spinel MnV2O4: calculated and measured properties

Volume: calculated: BEEF-vdW 11.14 Å³/atom; rev-vdW-DF2 10.62 Å³/atom; DFT (PBE) 10.88 Å³/atom; vdW-DF-cx 10.49 Å³/atom; DFT (PBEsol) 10.35 Å³/atom; vdW-DF2 11.5 Å³/atom; DFT (LDA) 9.74 Å³/atom; DFT (r2SCAN) 10.85 Å³/atom; PBE0 11 Å³/atom; r2SCAN+U 11.09 Å³/atom; hybrid DFT (HSE06) 11 Å³/atom; AM05 10.41 Å³/atom; r2SCANh 10.93 Å³/atom; optB86b-vdW 10.6 Å³/atom | experiment: 11.04 Å³/atom (diffraction)
Net moment: calculated: LAK 0.429 μB/atom; AM05 0.169 μB/atom; DFT (LDA) 0.153 μB/atom; DFT (r2SCAN) 0.143 μB/atom; PBE0 0.429 μB/atom; DFT (PBE) 0.143 μB/atom; revPBE 0.143 μB/atom; DFT (PBEsol) 0.149 μB/atom; B3LYP 0.429 μB/atom; r2SCANh 0.429 μB/atom; BLYP 0.143 μB/atom; r2SCAN0 0.429 μB/atom; revTPSS 0.143 μB/atom; hybrid DFT (HSE06) 0.429 μB/atom | experiment: 0.3 μB (saturation moment per atom, spinel, 4.2 K); 0.293 μB (saturation moment per atom, spinel)
Lattice constant a: calculated: revTPSS 8.45 Å; AM05 8.355 Å; DFT (r2SCAN) 8.471 Å; MS2 8.482 Å; DFT (PBEsol) 8.337 Å; LAK 8.577 Å; DFT (PBE) 8.479 Å; PBE0 8.51 Å; r2SCANh 8.49 Å; optB86b-vdW 8.405 Å; HSEsol 8.43 Å; r2SCAN+rVV10 8.444 Å; hybrid DFT (HSE06) 8.509 Å; B3LYP 8.578 Å | experiment: 8.522 Å (cubic spinel, 298 K); 8.521 Å (powder XRD); 8.51 Å (spinel); 8.52 Å (cubic spinel, 298 K)